Computed values

* NbCu [P63/mmc], Ta substituting for Nb, 1 in 16: PBEsol density of states N(E) averaged over approximately E_F ± 0.4 eV 0.842 states/eV per atom
* tetragonal CsAgF₃ [I4/mcm, No. 140], (100) facet, 9.5-Å-thick slab: WC density of states N(E) averaged over approximately E_F ± 0.2 eV 0.240 states/eV per atom
* Ti2PBr [P-6m2], (11-20) surface, 5.0 Å film: PBE γ_surf 0.79 J/m²
* orthorhombic TiNbCu₄ [Amm2, No. 38], (110) facet, 7.7-Å-thick slab: PBEsol work function φ 3.92 eV
* cubic NaAgO [F4̄3m, No. 216], (110) facet, 6.0-Å-thick slab: r2SCAN ionisation energy 3.93 eV
* CuCrSe2 [R3m]: PBEsol average Fermi velocity 1.991 10⁵ m/s, highest spin moment of any atom 2.756 μ_B
* SrCaCu2O4 [P4/mmm], neutral Cu vacancy, 32-atom cell: PBE mean outward NN displacement Δr around the defect 0.133 Å, maximum host-atom displacement 0.134 Å
* BSbO4 [I41/amd], (110) surface, 6.7 Å film: LDA conduction band minimum below the vacuum level 6.86 eV
* Ca2ZnN2 [I4/mmm], (110) surface, 10.0 Å film: PBE+D3(BJ) theoretical band-gap energy 0.98 eV [measured: Ca2ZnN2 (I4/mmm): optical gap 1.6 eV (roughly, an indirect gap, at 300 K, by diffuse reflectance, on a polycrystal)]
* monoclinic ZrPtSe₄ [P2/m, No. 10], 2D sheet, 1 ML: LDA (remark: doubtful: the gap is so narrow that the bands may be crossed or inverted) theoretical band-gap energy 0.06 eV
* HfSnS₂Se₂, 2D sheet: r2SCAN density of states N(E) averaged over approximately E_F ± 0.4 eV 0.114 states/eV per atom
* Sn₂NBr, 2D sheet: SCAN (remark: doubtful: it includes the strain energy of another functional's geometry) formation energy -0.14 eV atom⁻¹
* zinc-blende aluminium antimonide, (110) facet, 13.1-Å-thick slab: PBE conduction band minimum below the vacuum level 4.20 eV [measured: electron affinity 3.65 eV (single crystal, (110) face, photoelectric threshold minus gap)]
* YTaO4 [P21/c], (010) surface, 9.9 Å film: HSE06@PBE conduction band minimum below the vacuum level 3.09 eV
* bcc nickel: LDA (remark: doubtful) density of states N(E) averaged over approximately E_F ± 0.4 eV 1.768 states/eV per atom, spin polarization near the Fermi level -30.47 %
* InGa3Se3S [P3m1], Ge substituting for Ga (next to 1 In and 3 Se), 1 in 12: PBE+D3(BJ) (remark: doubtful) theoretical largest energy gap near the Fermi level 0.214 eV
* trigonal Mo₂SSe₃ [P3m1, No. 156], neutral S vacancy defect (Vac_S), 24-atom supercell, elemental reference states: PBEsol (remark: doubtful: it includes the strain energy of another functional's geometry) defect formation energy 3.37 eV
* orthorhombic YTaSi₂ [Pmc2₁, No. 26], (010) facet, 15.9-Å-thick slab: RPBE (remark: doubtful: it includes the strain energy of another functional's geometry) γ_surf 1.29 J/m²
* trigonal Cd₂SeTe [P3m1, No. 156], (112̄0) facet, 6.6-Å-thick slab: LDA γ_surf 0.35 J/m²
* monoclinic Sc₂TiSiO₇ [Cm, No. 8], (010) facet, 8.6-Å-thick slab: PBE ionisation energy 6.33 eV
* γ-tin difluoride [P4₁2₁2, No. 92], (001) facet, 12.4-Å-thick slab: HSE06 conduction band minimum below the vacuum level 1.92 eV
* Y₃Sc₂InN₆, slab cut parallel to the (010) plane, approximately 7 Å in thickness, {110}-oriented with respect to the parent tetragonal axes: HSE06 theoretical direct band gap 1.861 eV
* C54 titanium disilicide [Fddd, No. 70], (001) facet, 12.8-Å-thick slab: r2SCAN work function φ 3.58 eV [measured: TiSi2 (Fddd): work function 3.95 eV]
* monoclinic SiGe [Pm, No. 6], neutral Si antisite on the Ge site (Si_Ge) (site 8 of 8), 32-atom supercell, Si-rich conditions: PBEsol (remark: doubtful: it includes the strain energy of another functional's geometry) defect formation energy 0.10 eV